DFT results

DFT (PBE) predicts that a Zr-on-W substitution in hexagonal MoN<sub>2</sub>W (P6<sub>3</sub>/mmc, #194) (on 1 of 8 sublattice sites) has a substitution energy of -2.69 eV.
PW91 gives a neutral Hf-on-Ti antisite defect in tetragonal Hf<sub>2</sub>O<sub>8</sub>TiZr (I-4, #82) (48 atoms per supercell, pure elements as reference) (remark: doubtful: it includes the strain energy of another functional's geometry) an energy of formation of -0.83 eV.
r2SCAN+rVV10 gives monoclinic Ge<sub>4</sub>SSe<sub>3</sub> (Pm, #6) a calculated band-gap energy of 1.13 eV. Experiment gives GeS0.25Se0.75 (alloy, Pnma) a band gap of 1.27 eV (nanostructure, diffuse reflectance).
DFT (PBE) gives the (110) surface of zinc-blende CdTe (F-43m) (11.7 Å film) an average nearest-neighbor distance ⟨d<sub>NN</sub>⟩ of 2.815 angstrom, a film thickness (nucleus to nucleus) of 9.735 angstrom and a shortest nearest-neighbor distance of 2.792 angstrom.
DFT (PBE) predicts that the (100) surface of orthorhombic MoTi (Cmmm, #65) (thickness t = 9.5 Å) has an electronic density of states near the Fermi level (within about 0.2 eV) of 1.343 states/eV per atom.
rev-vdW-DF2 gives a neutral Cu interstitial defect in tetragonal Pb<sub>2</sub>SSe (P4/nmm, #129) (32 atoms per supercell, pure elements as reference) an energy of formation of 1.20 eV.
revTPSS gives monoclinic CGeSi<sub>6</sub> (Cm, #8) (remark: doubtful: it includes the strain energy of another functional's geometry) a mixing energy relative to GeSi<sub>3</sub> and CSi<sub>3</sub> in the C2/m structure of -134.3 meV atom⁻¹.
DFT (PBE) predicts that a neutral O monovacancy (site 3 of 4) in monoclinic HfO<sub>4</sub>Zr (Pc, #7) (24 atoms per supercell) has a calculated widest gap in the density of states around E<sub>F</sub> of 2.161 eV and a calculated E<sub>gap</sub> (HOMO-LUMO) of 1.226 eV.
HSE03 predicts that the (11-20) surface of Pb4S3Se (R-3m) (4.2 Å film) has an E<sub>vac</sub> − E<sub>VBM</sub> of 5.15 eV.
RPBE gives hexagonal Ge<sub>2</sub>IrMn (P6/mmm, #191) a calculated band-gap energy of 0.00 eV.
hybrid DFT (HSE06) predicts that cubic AgNaO (F-43m, #216) has a calculated minimum direct band gap of 0.174 eV.
DFT (PBE) predicts that Cu2AlN2I (I-4m2) has a formation enthalpy of 0.06 eV per atom.